Computed values

r2SCAN predicts that Ir2CuGa (Fm-3m) has an average volume per atom of 13.3 A^3/atom.

r2SCAN gives Zr6CuO (P-1) an average volume per atom of 19.2 A^3/atom.

r2SCAN predicts that Y2Sc2In2O (I4/mmm) has an average volume per atom of 22.4 A^3/atom.

r2SCAN gives Zr4PdAg (Cmmm) an average volume per atom of 20.7 A^3/atom.

r2SCAN gives La3Zn2Ge3 (Cmcm) an average volume per atom of 23.7 A^3/atom.

r2SCAN+rVV10 predicts that C24H16HgMn2N4S6Sb2 (P-1) has an average volume per atom of 12.5 A^3/atom.

r2SCAN+rVV10 gives Cs3Ge2Cl7 (I4/mmm) an average volume per atom of 31.2 A^3/atom.

r2SCAN+U gives Ba2AlV2F11 (P32) an average volume per atom of 13.9 A^3/atom.

r2SCAN+rVV10 gives Rb3K3CaBr8 (R-3m) an average volume per atom of 39.0 A^3/atom.

r2SCAN+rVV10 gives NaSCN·2H2O (P-1) an average volume per atom of 12.2 A^3/atom.

r2SCAN predicts that VNi2Ru (I-4m2) has an average volume per atom of 11.9 A^3/atom.

r2SCAN predicts that Li3Nd2PmSe6 (C2/m) has an average volume per atom of 24.8 A^3/atom.

r2SCAN predicts that NaCuSe2 (Pnnm) has an average volume per atom of 22.6 A^3/atom.

r2SCAN predicts that Rh3In2Ga (Cmmm) has an average volume per atom of 15.5 A^3/atom.

r2SCAN gives La2CoCuGa (P21/m) an average volume per atom of 22.9 A^3/atom.

r2SCAN predicts that PbFCl-type europium(II) fluoride bromide has an average volume per atom of 21.5 A^3/atom.

r2SCAN gives La2In3Sn3 (Pmmm) an average volume per atom of 27.4 A^3/atom.

r2SCAN gives Hf3V8W (P3m1) an average volume per atom of 15.5 A^3/atom.

r2SCAN+rVV10 gives FeIn2TeSe3 (P1) an average volume per atom of 28.6 A^3/atom.

r2SCAN gives Zr4Ru3Pd (Pmmm) an average volume per atom of 17.6 A^3/atom.

r2SCAN gives Rb2YGaSi4O12 (C2/c) an average volume per atom of 15.2 A^3/atom. As measured, it has a volume of 15.22 Å³/atom (293 K, diffraction).

r2SCAN gives Ba8RhAu3 (C222) an average volume per atom of 48.1 A^3/atom.

r2SCAN gives CaOsF6 (R-3) an average volume per atom of 15.3 A^3/atom.

r2SCAN gives Y2WO6 (P212121) an average volume per atom of 13.0 A^3/atom. In experiments on it, the volume is 13.01 Å³/atom (diffraction).